Formula, Space group, System, Theory, Atomic volume [Å³ per atom], observed
ordered CoZr0.5Ti0.5O3, R3, -, rigid-ion Morse (force field), 11.3, -
TiNiGe2, Pmn2_1, uniaxial strain ε = -0.75% along [100], GGA-PBE, 15.1, -
ordered ScIn0.5Ga0.5O3, R3, uniaxial strain ε = -2% along [0001], SevenNet-0 (machine-learned potential), 11.7, -
TaW2Mo2, C2/m, +1.6% (001) biaxial strain, GGA-PBEsol, 16.2, -
Bi2S3, R-3m, -1.5% (0001) biaxial strain, optB88-vdW, 26.6, unstrained Bi2S3 (Pnma): volume 25.11 Å³/atom (diffraction)
SnSi2Ge3, I-4m2, +3% (001) biaxial strain, GGA-PBE, 25.2, -
Pb2O3, P2_1/c, -, r²SCAN, 15.7, volume 15.28 Å³/atom (diffraction)
CuCl, Fm-3m, -, PBEsol+D3(BJ), 15.2, CuCl (P63mc): volume 21.25 Å³/atom (diffraction)
FeNi2Se4, Fd-3m, -, GGA-PBEsol, 16.7, -
SnO2, P6222, -, rigid-ion Morse (force field), 24.0, SnO2 (P42/mnm): volume 11.91 Å³/atom (diffraction)
Rb2PdF6, Fm-3m, -2% (001) biaxial strain, GGA-PBEsol, 17.0, unstrained Rb2PdF6 (Fm-3m): volume 17.48 Å³/atom (diffraction)
HfNbCN, P2/m, -, SevenNet-l3i5 (machine-learned potential), 11.6, -